Simulation summary

[HSE06] vanadium pentoxide (C2/m): computed smallest direct gap = 3.74 eV, calculated density = 3.12 g/cm³, ΔE vs. competing phases = 5 meV/atom [experiment: V2O5 (Pmmn): smallest direct gap = 2.3 eV (powder, diffuse reflectance), density = 3.357 g/cm³]
[HSE06] LuBiS3 (C2/m): computed bandgap = 2.38 eV
[r²SCAN] ScOs5Al7 (I4mm): average energy of a set of vacancies = 2.25 eV
[r²SCAN+rVV10] PdHg2Ag2F18 (P-3): net spin moment = 0.00 μB/atom
[r²SCAN] AlMg2Ge2P5 (P21): formation energy from the elements = -0.46 eV/atom
[r²SCAN] gallium monoxide (Pbca): formation energy from the elements = -1.77 eV/atom
[r²SCAN] Ag5Os4Re5Hf12 (P4/m): average volume per atom = 17.8 Å^3/atom
[r²SCAN] GaAgY2 (Fm-3m): average volume per atom = 23.4 Å^3/atom
[r²SCAN+rVV10] As4O8 (C2/c): net spin moment = 0.00 μB/atom
[r²SCAN+U+rVV10] Cr3Al7Te14 (P-3) (remark: the magnetic order is undecided): largest site-resolved magnetic moment = 3.67 Bohr magnetons, saturation magnetization = 0.18 T, abs((N_↑ − N_↓)/(N_↑ + N_↓)) at EF = 100 %, energy of the lowest non-ferromagnetic order relative to the ferromagnetic state = 0.0 meV per magnetic atom
[G0W0 with spin-orbit coupling] HgCaO2 (R-3m): computed bandgap = 4.31 eV
[the study of a defect (r²SCAN, against HSE06's band edges, with one trapped carrier's self-interaction removed)] RbScC2O6 (R-3), substitutional boron on the carbon site (B_C): dopant E_form (mid-gap Fermi level) = 0.02 eV
[LDA] L12 Pt3Sn (Pm-3m): shear elastic modulus = 69 GPa, Young modulus = 190 GPa
[HSE06] Sn2GeO4 (P42/mbc): computed smallest direct gap = 2.26 eV
[r²SCAN+U] Ti3GaO8 (C2/m): formation energy from the elements = -2.82 eV/atom
[r²SCAN+rVV10] NbSeO3F3 (R-3): formation energy from the elements = -2.30 eV/atom
[r²SCAN] Al2Tb3Pr3Br6 (010) surface (Fmmm) (remark: on the PrTb3Al2Br2 side of (010), nearest to Al and Tb): r2SCAN H2(g) dissociative chemisorption barrier = 0.12 eV, r2SCAN E_act for H2_ads dissociation = 0.44 eV, r²SCAN transition state energy for dissociative chemisorption of H2 = 0.12 eV
[r²SCAN+rVV10] MgNiGa2 (Cmcm), (130) surface, no spin: specific surface energy = 1.29 J/m^2
[r²SCAN] ZnBe4O5 (I-4): calculated density = 3.93 g/cm³, ΔE vs. competing phases = 58 meV/atom, cohesive energy per atom = 5.74 eV/atom
[r²SCAN+rVV10] CdPbBr4 (P2/c): average volume per atom = 32.1 Å^3/atom
[r²SCANh] W7ZrCa23PoO48 (P-1): average volume per atom = 12.9 Å^3/atom
[r²SCAN] Hf3InB5 (P-6m2): average surface energy γ_avg of the Wulff particle = 1.00 J/m^2, surface area fraction of the dominant form on the equilibrium crystal shape = 75 %, degree of elongation of the equilibrium particle shape = 1
[r²SCAN] Zn2CdHgTi4B7 (P-3m1): net spin moment = 0.00 μB/atom
[r²SCAN+U] MnAu2TeO6 (C2): average volume per atom = 14.1 Å^3/atom